At the PET-OMAD-S (machine-learned potential) level, Rh3Au (Cmmm) shows a volume of 14.3 Å³ per atom. According to GGA-PBEsol, Hf2NPd (Cmcm) has a volume of 14.7 Å³ per atom. At the PET-OMAD-S (machine-learned potential) level, La2Pd3CuAl4 (P-4m2) shows a volume of 19.0 Å³ per atom. At the LDA level, Al2NiPt (P4/mmm) shows a volume of 12.8 Å³ per atom. According to GGA-PBEsol, Cd2HgSe4Zn (Amm2) has a volume of 26.9 Å³ per atom. According to r²SCAN-L, Ru2B3 (P63/mmc) (at 10 GPa) has a volume of 9.2 Å³ per atom. Measurements on Ru2B3 (P63/mmc) at ambient pressure find a volume of 9.36 Å³/atom (diffraction). At the PET-MAD-S 1.6 (machine-learned potential) level, In4Po3Rb4Te (Cm) shows a volume of 41.0 Å³ per atom. According to r²SCAN, O12TaTi5 (C2/m) has a volume of 10.7 Å³ per atom. At the r²SCAN level, AlAuMg2Te4 (I-42m) shows a volume of 31.8 Å³ per atom. According to r²SCAN, Ge11Sn (C222) ((010)-plane biaxial strain: -1%) has a volume of 23.5 Å³ per atom. According to HSE06+D3(BJ), C6H10O3 (P32) (under 8 GPa pressure) has a volume of 6.4 Å³ per atom. When C6H10O3 (P32) at ambient pressure is measured, the volume is 8.81 Å³/atom (180 K, diffraction). According to CHGNet 0.3.0 (machine-learned potential), La2Zr2O7 (lanthanum zirconate) (Fd-3m) ((001)-plane biaxial strain: +2%) has a volume of 15.0 Å³ per atom. When unstrained La2Zr2O7 (Fd-3m) is measured, the volume is 14.26 Å³/atom (diffraction).